DFT results

KLiNaP (R3m) | DFT-LDA (remark: doubtful: the gap is so narrow that the bands may be crossed or inverted) | calculated minimum direct band gap 0.101 eV
Sr2ScTaO6 (I4/m) | DFT (PBEsol) | calculated minimum direct band gap 3.539 eV
Al3AsP2 (C222) | r2SCAN+SOC | calculated minimum direct band gap 1.794 eV
O2Ti-II (Pbcn), (001) plane strained biaxially by -1% | HSE06 hybrid DFT | calculated minimum direct band gap 4.208 eV [expt.: unstrained O2Ti (anatase, I41/amd): smallest direct gap 3.5 eV]
BeSeTeZn (Pmm2), +3.6% [001] uniaxial strain, lateral dimensions fixed | DD-r2SCANH | calculated minimum direct band gap 2.556 eV
Cd2SSe3TeZn3 (Cm) | r2SCAN meta-GGA | calculated minimum direct band gap 1.002 eV
Pb4CdSTe4 (R-3m), -0.8% biaxial strain in the (0001) plane | HSE06 hybrid DFT | calculated minimum direct band gap 1.114 eV | strain-induced change in total energy 0.880 meV/atom | average in-plane stress (tensile positive) -0.565 GPa
Be4CdTe5 (I-4m2), +1.6% uniaxial deformation along [001] | r2SCAN+rVV10 | calculated minimum direct band gap 2.143 eV
InN2Sc (R3m), -0.75% uniaxial deformation along [0001] | AM05 | calculated minimum direct band gap 1.380 eV
InS2Sc (P63/mmc), (0001) plane strained biaxially by -4.5% | HSE06 hybrid DFT (remark: doubtful) | calculated minimum direct band gap 2.150 eV
chalcopyrite N2SiZn, under 15 GPa pressure | r2SCAN meta-GGA | calculated minimum direct band gap 3.929 eV
O2RbSc (P63/mmc), under 3 GPa pressure | evGW0@PBEsol | calculated minimum direct band gap 6.336 eV
AsHgLaO (P4/nmm) | DD-RSH-CAM | calculated minimum direct band gap 0.981 eV
GeN4Y2Zn (I-4), same cell size and shape as Sc2ZnGeN4 | B1WC | calculated minimum direct band gap 3.792 eV
InN3Sc2 (Immm), +3% uniaxial deformation along [100] | MS0 | calculated minimum direct band gap 2.173 eV
GeHfO8Sn2 (Cmm2) | GW (G₀W₀@r2SCAN) | calculated minimum direct band gap 3.946 eV
CsNbOBrCl3 (P1) | AM05 | calculated minimum direct band gap 2.269 eV
AlN3ScY (P3m1), +2.4% uniaxial deformation along [1-100] | LC-ωPBE | calculated minimum direct band gap 7.685 eV
β-GaS | PBE0 | calculated minimum direct band gap 3.431 eV [expt.: smallest direct gap 3.05 eV (hexagonal)]
As4BaH4Sr3 (Imm2) | DD-r2SCANH+SOC | calculated minimum direct band gap 2.269 eV
AgCdCsTe2 (I-4m2) | MS2 | calculated minimum direct band gap 1.232 eV
As2CRb2 (C2/m) | HSE06 hybrid DFT | calculated minimum direct band gap 2.167 eV
huanzalaite (MgO4W), +1.6% biaxial (001) strain at constant perpendicular cell length | HSE06 hybrid DFT | calculated minimum direct band gap 4.890 eV [expt.: unstrained MgO4W (P2/c): band gap 4.95 eV (77 K, excitation threshold of thermally stimulated luminescence)]
Sc2Se3 (Pnma), (001) plane strained biaxially by +1.5% | HSE06 hybrid DFT | calculated minimum direct band gap 0.927 eV | strain-induced change in total energy 4.139 meV/atom | average in-plane stress (tensile positive) 2.047 GPa [expt.: unstrained Sc2Se3 (Fddd): band gap 2.13 eV]
Ba2PtSe (P4/mmm) | HSE06 hybrid DFT | calculated minimum direct band gap 1.683 eV | harmonic mean of the directional hole effective masses 0.309 m0
InK2LiSeTe (I212121) | r2SCAN meta-GGA | calculated minimum direct band gap 0.621 eV
Ga3InP3Sb (P3m1), +1.6% biaxial (11-20) strain at constant perpendicular cell length | HSE06 hybrid DFT | calculated minimum direct band gap 0.252 eV | strain-induced change in total energy 6.676 meV/atom | average in-plane stress (tensile positive) 2.781 GPa
AsCaLaS (R3m) | HSE06 hybrid DFT | calculated minimum direct band gap 1.671 eV
4H-SZn (P63mc) | HSE12s | calculated minimum direct band gap 3.605 eV [expt.: band gap 3.85 eV (4H)]
AlIrTiZn (F-43m), -1% uniaxial deformation along [111] | DFT (PBEsol) | calculated minimum direct band gap 0.926 eV
rhombohedral perovskite AlLaO3 | DFT-LDA | calculated minimum direct band gap 3.909 eV [expt.: band gap 5.6 eV (perovskite)]
2H delafossite CuO2Y, (10-10) plane strained biaxially by -1.6% | PBE0 | calculated minimum direct band gap 4.817 eV